Calculated properties

At the PET-OMAD-S (machine-learned potential) level, ordered Ga0.5Sc0.5N (space group R-3m, rhombohedral) shows a relative energy E_rel (reference: P3m1 ordering) of 1.000 meV atom⁻¹.
Experimentally, Ta (Im-3m) at ambient pressure has a volume of 18.06 Å³/atom (diffraction). According to BLYP, Ta (space group Im-3m, cubic) (under an applied pressure of 2 GPa) has an average volume per atom of 18.6 Å^3/atom.